Simulation summary

Cs4Na2Li2TeSe3 [Fmm2], at 1.5 GPa / r2SCAN meta-GGA (remark: without LO-TO splitting) / maximum zone-center phonon frequency (no LO-TO splitting) 304 cm⁻¹
LuZrTi2P2 [I4mm], (001)-plane biaxial strain: -0.75% / HSE06 hybrid DFT / volume 16.8 Å³ per atom
MnPdNi4 [F-43m] / mBEEF (remark: doubtful) / volume 12.0 Å³ per atom
Mg4RhCu [I422] / revTPSS / computed VBM–CBM gap 0.00 eV
Hg4SSeTe2 [I-42m], ε_[110] = +2.4%, uniaxial / DFT (PBEsol) (remark: without LO-TO splitting) / maximum zone-center phonon frequency (no LO-TO splitting) 229 cm⁻¹
ScWB2 [Amm2] / DFT (PBEsol) / E_form -0.60 eV per atom
Ba2PdO4 [Cmmm] / HSE06 hybrid DFT / E_form -1.62 eV per atom
Mg2AgPtSb2 [P-4m2] / r2SCAN meta-GGA / density of states within about 0.4 eV of the Fermi energy 0.243 states/eV per atom / G_VRH 37.02 GPa / Young's modulus E in the Hill approximation 96.21 GPa / frequency of the highest optical mode at Γ in the computed cell 255.7 cm⁻¹ / alloy formation enthalpy from the F-43m parent compounds MgPtSb and MgAgSb -8.544 meV per atom / Poisson's ratio (Voigt–Reuss–Hill average) 0.299
Ti3Ag [Pm-3n], -2% biaxial strain in the (001) plane / DFT (PBEsol) / volume 15.8 Å³ per atom [measured: unstrained Ti3Ag (P4/mmm): volume 17.31 Å³/atom (diffraction)]
Ti6PtPd [Pm-3] / HSE06 hybrid DFT / density of states within about 0.2 eV of the Fermi energy 0.800 states/eV per atom
BaSrMgB2S6 [Cm] / r2SCAN+D3(BJ) / average electron effective mass 0.79 m₀
La2SnSe [P4/mmm] / MACE-MPA-0 (machine-learned potential) (remark: without LO-TO splitting) / maximum zone-center phonon frequency (no LO-TO splitting) 133 cm⁻¹
iron tetrafluoride [Cmmm], ε_[100] = -0.75%, uniaxial / LC-ωPBE (remark: not the ground state) / magnetic moment per atom 0.00 Bohr magnetons per atom
chalcopyrite NaPN2 [I-42d] / DFT-LDA / computed VBM–CBM gap 4.63 eV
chalcopyrite magnesium silicon arsenide [I-42d] / HSE06 hybrid DFT / computed direct gap Eg,dir 1.844 eV [measured: band gap 1.83 eV]
Pb3SnSe4 [R-3m], (0001)-plane biaxial strain: -2% / DFT (PBEsol) / volume 27.3 Å³ per atom